Simulation summary

GGA-PBE run on tetragonal ordered Cs0.5Rb0.5Cl (space group P4/mmm), +1% biaxial strain in the (001) plane finished: mean atomic volume = 35.2 Å^3/atom
LDA (VWN) run on tetragonal ordered Mg0.5Zn0.5O (space group P4/mmm) finished: calculated smallest direct gap = 3.161 eV [observed: Mg0.5Zn0.5O (alloy, P63mc): band gap = 4.5 eV (film)]
GGA-PBEsol run on cubic ordered AlAs0.5Sb0.5 (space group F-43m) finished: bulk modulus K = 61 GPa
MACE-MPA-0 (machine-learned potential) run on orthorhombic Zr4Hf3Si (space group Pmm2) finished: ΔE_f = -0.10 eV/atom
DFT-LDA run on hexagonal MoSiC2 (space group P63mc), +2% biaxial strain in the (0001) plane, other dimensions held (remark: doubtful: the average over energy may be far from the value at the Fermi level itself, and can even change the other way) finished: N(E) within ~0.2 eV of E_F = 0.352 states/eV per atom
GGA-PBE run on CsCl-type cesium auride, +2.4% uniaxial strain along [001] finished: mean atomic volume = 42.3 Å^3/atom [observed: unstrained CsAu (Pm-3m): volume = 38.60 Å³/atom (293 K, diffraction)]
DFT-LDA run on monoclinic NbZrO4 (space group P21) finished: mean atomic volume = 11.0 Å^3/atom
PBE+D3(BJ) run on Al2GaN2As (space group P3m1) finished: mean atomic volume = 13.7 Å^3/atom
GGA-PBEsol run on orthorhombic Ti2ZrBa3O9 (space group Pmm2), +1% uniaxial strain along [001] finished: electron effective mass = 0.71 m_0
GGA-PBE run on orthorhombic TiZrHfN3 (space group Imm2), +1.6% biaxial strain in the (001) plane finished: longest center-to-vertex distance in the Ti coordination polyhedron = 2.276 Å, strain along the (001) plane normal = -1.065 %
AM05 run on trigonal Pb3SeTe2 (space group P-3m1) finished: mean atomic volume = 32.4 Å^3/atom
DFT-LDA run on Zn6S2Se3Te (space group P3m1) finished: elastic stiffness c13 = 42.16 GPa, elastic stiffness c33 = 138.9 GPa, elastic stiffness c44 = 25.16 GPa, Poisson's ratio (Voigt–Reuss–Hill average) = 0.311, aggregate compressional wave velocity V_P = 4.604 km/s, polycrystalline transverse sound velocity = 2.412 km/s
PET-MAD-S 1.6+D3(BJ) (machine-learned potential) run on Hg2OI (space group C2/c), -0.8% uniaxial strain along [100] finished: mean atomic volume = 25.4 Å^3/atom [observed: unstrained Hg2OI (C2/c): volume = 25.21 Å³/atom (diffraction)]
GGA-PBE run on monoclinic RuTaS4 (space group P21/c), at 5 GPa finished: mean atomic volume = 16.4 Å^3/atom
GGA-PBE run on TlCuO (space group Cmcm) (remark: doubtful: it relaxed to a cell whose proportions differ from the given one's by over 8%) finished: ΔE_f = -0.49 eV/atom
PET-OMat-S (machine-learned potential) run on NbWSi4 (space group Amm2) finished: ΔE_f = -0.20 eV/atom